DFT results

Compound, Space group, System, Theory, Remark, Result, expt.
FeMg3S8, "R-3, No. 148", -, DFT-PBEsol, doubtful: the gap is so narrow that the bands may be inverted, CBM effective mass 1.40 m_0, -
ScGa3O6, "Cm, No. 8", +1.6% biaxial strain in the (001) plane, DFT-PBEsol, -, lattice parameter a 11.31 Å; b-axis lattice constant 3.098 Å; length of lattice vector c 6.399 Å; density ρ 5.410 g cm⁻³; average nearest-neighbor distance 1.917 Å; shortest center-to-vertex distance in the Sc coordination polyhedron 1.990 Å, -
SnSi5Ge6, "C2, No. 5", +2% biaxial strain in the (010) plane, HSE06@PBE, -, calculated Eg^dir 1.026 eV, -
Ga2STe2, "R3m, No. 160", -, DFT (LDA), doubtful: it includes the strain energy of another functional's geometry, formation energy per atom -0.3 eV/atom, -
L12 ZnPt3, -, on the lattice of NiPt3, DFT (r2SCAN), -, calculated band gap 0.0 eV, -
Al2ScN3, "P3m1, No. 156", "+4.5% uniaxial strain along [1-100], other dimensions held", PET-MAD-S 1.6 (machine-learned potential), -, "energy relative to the unstrained structure 21.27 meV atom⁻¹; σ (uniaxial, tension positive) 12.68 GPa", -
KSb2NbO6, P4mm, -, PBE+D3(BJ), -, calculated Eg^dir 1.188 eV, -
MgZn5P, "P4/mmm, No. 123", -, DFT-PBE, -, average DOS within approximately ±0.2 eV of the Fermi level 0.265 states/eV per atom, -
HfSi3O8, "C2, No. 5", -, DFT-PBE, -, CBM effective mass 0.61 m_0, -
Cd3ZnSe2Te2, "Cm, No. 8", -, DFT (r2SCAN), -, atomic volume 30 Å³ per atom, -
HfGe4SiN8, R3m, -, DFT-PBEsol, -, static dielectric constant ε0 17, -
ordered WS0.5Se1.5, "P3m1, No. 156", -, PET-OMat-S (machine-learned potential), doubtful: it includes the strain energy of another functional's geometry, formation energy per atom -0.6 eV/atom, -
Hg2STe, P3m1, -, DFT (LDA), -, atomic volume 29 Å³ per atom, -
MgCd2SSe2, Imm2, -1.2% biaxial strain in the (001) plane, HSE03, -, calculated Eg^dir 1.950 eV, -
cubic GeTe, Fm-3m, -, DFT-PBEsol, -, atomic volume 26 Å³ per atom, volume = 27.16 Å³/atom (diffraction)
ordered Ta0.25Nb0.75S2, "R3m, No. 160", -, DFT (LDA), -, C44 13.15 GPa, -
Li2TaNbO6, "R3, No. 146", "+2.4% biaxial strain in the (0001) plane, other dimensions held", AM05, -, mh* (harmonic average over directions) 2.169 m_0; energy relative to the unstrained structure 9.066 meV atom⁻¹; average in-plane stress (tensile positive) 5.267 GPa, -
Fe, "Fm-3m, No. 225", -, TPSS, doubtful, atomic volume 10 Å³ per atom, volume = 11.58 Å³/atom (diffraction)
In2GaAs3, "P3m1, No. 156", -, MACE-MPA-0 (machine-learned potential), -, atomic volume 28 Å³ per atom, -
ZnSnO3, "R32, No. 155", at 2.5 GPa, DFT-PBEsol, -, change in cell volume -1.409 %, -
Rb2O6IBr, "R3m, No. 160", +0.5% biaxial strain in the (10-10) plane, DFT (LDA), -, atomic volume 17 Å³ per atom, -
Cd2Zn2Se2TeS, "P31m, No. 157", -, PET-MAD-S 1.6+D3(BJ) (machine-learned potential), -, bulk modulus K 54 GPa, -
ordered Mg0.75Cd0.25Te, "P-43m, No. 215", -, DFT-PBEsol, -, atomic volume 33 Å³ per atom, -
ordered Bi2S1.5Te1.5, "C2/m, No. 12", -, rVV10, -, atomic volume 32 Å³ per atom, -
CuI2, "P42/nmc, No. 137", -, DFT (LDA), -, bulk modulus K 23 GPa, -
SnSi11, "P3m1, No. 156", -, DFT (LDA), doubtful: it includes the strain energy of another functional's geometry, formation energy per atom 0.1 eV/atom, -
FeSi-type RuSi, P213, -, DFT-PBE, -, density ρ 8.082 g cm⁻³; average nearest-neighbor distance 2.394 Å; lattice parameter a 4.735 Å; average nearest-neighbor distance at the 7-coordinate Ru site 2.545 Å, "density = 8.25 g/cm³ (FeSi type), a = 4.703 Å (FeSi type)"
MgCd3Zn2Te6, "P3m1, No. 156", "+2% biaxial strain in the (0001) plane, other dimensions held", PBE0@PBE, -, calculated Eg^dir 2.348 eV, -
AlSb2BiTe5, "P3m1, No. 156", -, DFT (LDA), -, atomic volume 30 Å³ per atom, -
Mg3Zn5O8, Pm, -1% uniaxial strain along [001], DFT-PBE, -, CBM effective mass 0.24 m_0, -
CsCl-type CoSi, "Pm-3m, No. 221", -, DFT-PBEsol, -, lattice parameter a 2.752 Å; density ρ 6.934 g cm⁻³; average nearest-neighbor distance 2.383 Å, CoSi (P213): density = 6.56 g/cm³ (300 K)
ZnSnS2, "P4/nmm, No. 129", at 2 GPa, r²SCAN+rVV10, -, atomic volume 23 Å³ per atom, -